First-principles data

* Ga2BrF (I-4m2, #119): HSE06+D3 calculated energy gap 2.36 eV
* thorium oxide sulfide (ThOS) (P4/nmm, #129): DFT (r2SCAN) density 8.68 g cm⁻³, formation energy ΔEcp relative to the most competing phases -103 meV per atom, cohesion energy 7.25 eV per atom; vs experiment: density = 8.78 g/cm³ (tetragonal)
* hieratite (potassium silicofluoride): r2SCAN+rVV10 density 2.93 g cm⁻³, formation energy ΔEcp relative to the most competing phases 5 meV per atom, cohesion energy 4.79 eV per atom; vs experiment: density = 2.75 g/cm³ (hieratite)
* YLiCl2 (P63/mmc, #194): DFT (r2SCAN) electronic part of the relative permittivity (εel) 11.50
* Li5Ru2Al4 (R-3m): DFT-PBE magnetic moment per atom 0.00 μB per atom
* rhombohedral antimony tritelluride (R-3m, #166): hybrid DFT (HSE06) calculated energy gap 0.26 eV; vs experiment: band gap = 0.3 eV (rhombohedral)
* NaLi2TlCl6 (C2/m): r2SCAN+rVV10 minimum optical vibrational frequency 73 cm-1, highest Γ-point phonon frequency including LO–TO splitting 370 cm-1, combined spectral width of the hyperbolic regions 218 cm-1, lowest polar transverse optical phonon frequency ωTO 92 cm-1
* Ca3Al2As4 (C2/c): r2SCAN+rVV10 calculated energy gap 1.39 eV
* Zr3Sc2S7 (P-1, #2), wavelength: 633, thickness: 200: PBEsol, for the best-conducting or the mean polarisation (remark: above a zero of ε1 at 1.86 eV that is too damped to count) energy ħω_pl of the lowest plasma resonance (highest-conductivity or mean polarisation) 19.59 eV
* Ge2TeSe (P21/m, #11): r2SCAN+rVV10 conduction-band density of states effective mass 0.79 m0, effective electron mass mn* in the direction of lowest mass 0.09 m0, electron effective mass in the heaviest direction 2.09 m0, energy of the next band above the CBM at the same k-point, relative to the CBM 1.33 eV, hole density-of-states effective mass 0.96 m0, mh* along the lightest direction 0.42 m0
* CoF2 (Fm-3m): hybrid DFT (HSE06) volume 10.4 Å3/atom; vs experiment: CoF2 (P42/mnm): volume = 11.69 Å³/atom (diffraction)
* NiTbSi3 (Cmmm, #65): DFT (r2SCAN) density 6.16 g cm⁻³, formation energy ΔEcp relative to the most competing phases -11 meV per atom, total DOS at the Fermi energy 0.24 per eV per atom
* GaGeSiP (R3m, #160): DFT (r2SCAN) calculated Kane energy at the minimum direct band gap 0.03 eV
* hexagonal lanthanum oxysulphide: DFT (r2SCAN) effective electron mass mn* in the direction of lowest mass 1.14 m0, electron effective mass in the heaviest direction 1.16 m0, conduction-band density of states effective mass 1.75 m0, energy of the next band above the CBM at the same k-point, relative to the CBM 1.45 eV, smallest vertical gap to the next band up among states near the conduction band edge 1.18 eV, mh* along the lightest direction 1.50 m0
* Ti2Bi2S5 (P-3m1, #164): r2SCAN+D4 −ε′/ε″ (633 nm) 0.00, reflectance at 633 nm 49 %, solar absorptance of a flat surface 46 %, visible light transmittance of a film 10 nm thick 27 %
* Nb3B2N (Cmmm): DFT (r2SCAN) volume 11.3 Å3/atom